Computed values

Compound  Space group  System  Method  Remark  Result  lab value
Ge9Si  I-4  -  r²SCAN+SOC  -  electron effective mass 0.13 m_0  -
NbTaMo4  Cmm2  -  WC  -  electronic DOS in a window of about ±0.2 eV centered on the Fermi energy 0.549 states/eV per atom  -
Ca2P2O7  C2/m  -  HISS  without LO-TO splitting  ω_max(Γ) 1155 cm^-1  -
Ga3NP2  Imm2  -  GGA-PBEsol  -  volume 16.8 Å³ per atom  -
ZrV2N3  R32  -  r²SCAN+D3(BJ)-ATM  -  electronic DOS in a window of about ±0.4 eV centered on the Fermi energy 0.453 states/eV per atom  -
BeCdSeTe  I2_12_12_1  -  GGA-PBEsol  -  arithmetic mean of the Voigt and Reuss shear moduli 25.78 GPa; aggregate Young's modulus Y (VRH) 67.05 GPa; Hill-averaged Poisson ratio 0.300; longitudinal wave velocity of the polycrystalline aggregate 4.031 km s⁻¹; aggregate shear-wave velocity V_S 2.154 km s⁻¹  -
ScPdPtZn  F-43m  -  GGA-PBEsol  without LO-TO splitting  ω_max(Γ) 245 cm^-1  -
rhombohedral BaTiO3  R3m  -  OFR2  -  volume 12.7 Å³ per atom  volume = 12.84 Å³/atom (diffraction)
Sr3CaCl4Br4  Cm  -  SevenNet-l3i5 (machine-learned potential)  -  incompressibility 19 GPa  -
SiC  Cm  at 3 GPa  PET-OMAD-S (machine-learned potential)  without LO-TO splitting  ω_max(Γ) 1075 cm^-1  SiC (3-layer polytype, F-43m) at ambient pressure: highest zone-centre phonon = 795 cm⁻¹ (Raman)
SnPt3Ge2  P6/mmm  -  HSE  -  formation energy per atom -0.32 eV/atom  -
delta′-NbN  P63/mmc  -0.5% biaxial strain in the (11-20) plane  PET-OMat-S (machine-learned potential)  -  volume 10.9 Å³ per atom  unstrained NbN (P63/mmc): volume = 10.55 Å³/atom (diffraction)
Sc6Sn2C  Fm-3m  -  GGA-PBEsol  -  volume 20.0 Å³ per atom  -
CaLaAg2As2  P-3m1  -  HSE  -  electronic DOS in a window of about ±0.2 eV centered on the Fermi energy 0.301 states/eV per atom  -
KNa2BN2  I4/mmm  -  rev-vdW-DF2  -  volume 15.2 Å³ per atom  -
SrCu2O2  I4_1/amd  -2% uniaxial strain along [001]  r²SCAN  -  volume 14.6 Å³ per atom  -
MgZn3O4  Pmm2  -  DD-PBE0  -  calculated bandgap energy 3.70 eV  Mg0.25Zn0.75O (alloy, wurtzite, P63mc): band gap = 3.8 eV (film, 300 K, optical absorption)
Hf2TiGeC4  P3m1  -  GGA-PBEsol  -  calculated bandgap energy 0.79 eV  -
HfCuIn  Immm  -  BLYP  doubtful: it includes the strain energy of another functional's geometry  formation energy per atom 0.01 eV/atom  -
In3GaAs4  P-4m2  -  PET-OMAD-S (machine-learned potential)  -  formation energy per atom -0.21 eV/atom  -
ZrNi2Si2  I4/mmm  -0.75% biaxial strain in the (110) plane  GGA-PBEsol  -  lowest optical phonon frequency at Γ (imaginary shown as negative) 168.5 cm^-1  -
MgSiF6  Fm-3m  -  SevenNet-0 (machine-learned potential)  -  lowest optical phonon frequency at Γ (imaginary shown as negative) -59.67 cm^-1  -
Cs2KCl3  P-3m1  -  HSE  -  theoretical density 2.886 g/cm^3; average nearest-neighbor distance 3.370 Å; unit-cell edge length a 4.800 Å; lattice constant c 11.86 Å; average nearest-neighbor distance at the 6-coordinate Cl site 3.407 Å  -
Sb3AlAs4  P3m1  -  r²SCAN  doubtful: it relaxed to a cell whose proportions differ from the given one's by over 8%  calculated bandgap energy 0.38 eV  -